Calculated properties

rutile-type SiO$_2$, at 2 GPa by DFT (r2SCAN) → electron effective mass 0.45 m_0; vs observed: SiO2 (amorphous): electron mass = 0.5 m_e (film, tunnelling effective mass, thermally grown thin oxide, Fowler-Nordheim tunnelling)
bulk Janus 2H-MoSSe by PET-MAD-S 1.6+D3(BJ) (machine-learned potential) → cell volume per atom 19.1 Å³ per atom
zinc-blende AlAs, at 6 GPa by PBE+D3 → electron effective mass 0.30 m_0; vs observed: AlAs (F-43m) at ambient pressure: electron mass = 0.34 m_e (300 K, density-of-states, per valley)
RbO$_3$Cl (R3m) by hybrid DFT (HSE06) → calculated minimum vertical band gap 6.851 eV
CdZnSe2 (P-4m2) by DFT (LDA) → calculated minimum vertical band gap 0.517 eV; vs observed: CdZnSe2 (alloy, F-43m): band gap = 2.1 eV (experimental value quoted from Adachi's 2009 compilation)
AgZr$_2$ (I4/mmm), +0.75% biaxial strain in the (001) plane by DFT-PBEsol → lowest zone-center optical phonon frequency (negative if imaginary) 119.9 cm⁻¹, basal-plane ρ$_e$-ph at 300 K 29.04 μΩ·cm, ρ$_c$ (phonon-limited, 300 K) 22.11 μΩ·cm, EPC constant λ 0.380, conduction-electron mean free path at 300 K 6.564 nm
AlCu (P6$_3$/mmc) by DFT-PBEsol → basal-plane ρ$_e$-ph at 300 K 9.036 μΩ·cm, ρ$_c$ (phonon-limited, 300 K) 8.881 μΩ·cm, EPC constant λ 0.375, conduction-electron mean free path at 300 K 12.08 nm; vs observed: AlCu (C2/m): resistivity = 8.7 μΩ cm (295 K); AlCu (body-centered orthorhombic): resistivity = 11.4 μΩ cm
GaAgPtRu (F$\bar{4}$3m), on the lattice of RuPtAgAl by DFT-PBEsol → density of electronic states g(E) within roughly 0.2 eV on either side of the Fermi level 0.927 states/eV per atom, ⟨v$_F$⟩ 3.370 10⁵ m/s, Drude plasma energy ħω_p averaged over directions 4.943 eV, ρ$_{0λ}$ averaged over transport directions 7.927 10⁻¹⁶ Ω m²
B2 CaCd (Pm-3m) by AM05 → cell volume per atom 26.4 Å³ per atom
rhombohedral LaAlO3 (R-3c) by PET-MAD-S 1.6 (machine-learned potential) → cell volume per atom 10.8 Å³ per atom; vs observed: volume = 11.05 Å³/atom (diffraction)
Hf2VN3 (P-3m1) by WC (remark: doubtful) → density of electronic states g(E) within roughly 0.2 eV on either side of the Fermi level 0.483 states/eV per atom
ordered Zr$_{0.75}$Hf$_{0.25}$ (Pm$\bar{3}$m) by DFT (r2SCAN) → heat of formation 0.06 eV/atom